{"compound": "AlZnON", "space_group": "P41, no. 76", "method": "DFT-HSE06", "theoretical E_g^dir [eV]": 3.51}
{"compound": "V2O11S2", "space_group": "C2, no. 5", "method": "DFT-HSE06", "theoretical E_g^dir [eV]": 2.54}
{"compound": "SnGe2O6", "space_group": "P42/mnm", "method": "DFT-HSE06", "theoretical E_g^dir [eV]": 3.21, "theoretical E_g^SOC [eV]": 3.22}
{"compound": "copper(I) tetrabromoaluminate (CuAlBr4)", "space_group": "Pna21, no. 33", "method": "DFT-HSE06", "theoretical E_g^dir [eV]": 4.07, "measured": "CuAlBr4 (P-42c): optical gap 4.39 eV (powder, diffuse reflectance onset)"}
{"compound": "CaK3HP2O8", "space_group": "C2/m, no. 12", "method": "DFT-HSE06", "theoretical E_g^dir [eV]": 6.91}
{"compound": "Cu2HgSnSe3S", "space_group": "Cm", "method": "DFT-HSE06", "theoretical E_g^dir [eV]": 0.41, "theoretical E_g^SOC [eV]": 0.36}
{"compound": "LuCl2", "space_group": "P63/mmc, no. 194", "method": "DFT-HSE06", "theoretical E_g^dir [eV]": 1.39}
{"compound": "magnesium pyrosulfate (MgS2O7)", "space_group": "P1, no. 1", "method": "DFT-r2SCAN", "theoretical E_g^dir [eV]": 6.48}